Formula, Symmetry, Case, observed, Method, Remark, Result
B1 lanthanum antimonide, -, -, -, PBEsol, -, N(E) within ~0.4 eV of E_F 0.197 states/eV per atom
cubic TiFeCoSn, F-43m, -, -, SOGGA, -, total magnetic moment per atom 0.26 μB/atom
monoclinic Cu2Hg4Al2Te3Se5, Pm, -, -, r2SCAN, -, density 6.660 g/cm³; mean nearest-neighbour distance 2.518 Å; a-axis lattice constant 7.051 Å; cell parameter along the b axis 8.393 Å; lattice parameter c 7.420 Å; angle between the a and c axes of the conventional cell 90.29 degrees
tetragonal MnGaSn, I4/mmm, -, -, PET-OMat-S (machine-learned potential), -, E_f -0.05 eV atom⁻¹
BeCdHgTe3, Cm, -, -, r²SCAN-L, -, directionally averaged hole effective mass (harmonic mean) 0.218 m_e
cubic SRO, Pm-3m, -, "SrRuO3 (Pnma): ordered moment = 1.4 μB (for Ru, neutron powder diffraction)", WC, -, N(E) within ~0.4 eV of E_F 0.604 states/eV per atom; DOS spin polarization near E_F 3.39 %; maximum local spin moment 1.008 μB
monoclinic Hf7TiCo4Au4, Cm, -, -, r2SCAN, -, density 13.87 g/cm³; mean nearest-neighbour distance 2.612 Å; a-axis lattice constant 11.01 Å; cell parameter along the b axis 8.308 Å; lattice parameter c 6.688 Å; angle between the a and c axes of the conventional cell 114.6 degrees
tetragonal FeZn2, I4/mmm, -, -, PBEsol+DMFT, -, largest lasting magnetic moment of any d shell in the paramagnetic regime 1.959 μB; largest instantaneous d-shell magnetic moment 2.356 μB
Na3PuO4, Fmmm, "W substituting for Pu, 1 in 4", -, PBEsol, -, a-axis lattice constant 6.551 Å; cell parameter along the b axis 9.568 Å; lattice parameter c 12.99 Å; average distance from the dopant site to its 2 nearest neighbors 1.887 Å; atomic volume change ΔΩ/Ω_0 -2.300 %
cubic Sc6In2O(111) surface, Fm-3m, d_slab = 5.1 Å, -, LDA, doubtful: it includes the strain energy of another functional's geometry, specific surface energy 1.48 J/m2
monoclinic K2TeBr4I2, C2/m, -, -, MACE-MPA-0 (machine-learned potential), -, "polycrystalline shear modulus in the Voigt-Reuss-Hill approximation 2.41 GPa; VRH-averaged elastic modulus E 6.48 GPa; Poisson's ratio from the Hill-averaged bulk and shear moduli 0.345; longitudinal sound speed in the polycrystalline material 1.714 km/s; speed of sound (shear waves, polycrystal) 0.833 km/s; elastic Debye temperature θ_D 80.55 K"
rhombohedral InAl4P3Sb2, R3m, "substitutional cadmium impurity at the indium site, sublattice concentration 1/4", -, optB88-vdW, doubtful: it includes the strain energy of another functional's geometry, substitution energy 0.31 eV
BaPtTeO6, P312, "(11-20) surface, 7.9 Å film", -, PBEsol, "doubtful: the cells may differ in a second way, such as a distortion that only some of them made, so their differences needn't come from the stated change", ionization potential (IP) 5.64 eV
ceria (cerium dioxide), -, "neutral oxygen self-interstitial, supercell size: 48 atoms", "undoped CeO2 (cubic, Fm-3m): band gap = 3.2 eV", r2SCAN, -, calculated max. energy gap near E_F 2.015 eV; calculated gap between the highest occupied and lowest unoccupied levels 2.015 eV
Cs2Pt2NiSe4, Fmmm, "(110) surface, 5.7 Å film", -, PBEsol, -, ionization potential (IP) 3.80 eV
tetragonal Sc4NiCu3, P4/mmm, "neutral nickel-on-copper antisite (site 2 of 2), supercell size: 32 atoms", -, HISS, -, N(E) within ~0.4 eV of E_F 0.535 states/eV per atom